When the tantalum platinum silicide Ta₂PtSi₂ (space group Immm) (at the lattice parameters of Zr₂PtSi₂) is calculated with PBEsol, the Debye characteristic temperature from elastic data is 306.8 K. Experiment gives CuPt (R-3m) a Debye temperature of 314 K (from the low-temperature heat capacity, on a sample with 50.44 at.% Pt). When L11 CuPt (space group R-3m) is calculated with PBEsol, the Debye characteristic temperature from elastic data is 332.6 K. We ran r2SCAN on Li2BaCrO4 (space group I-42m) and found that its Debye characteristic temperature from elastic data is 381.3 K. We ran HSE06 on the titanium bismuth arsenide Ti₂BiAs (space group R-3m) (at the lattice parameters of Zr₂BiAs) and found that its Debye characteristic temperature from elastic data is 215.9 K.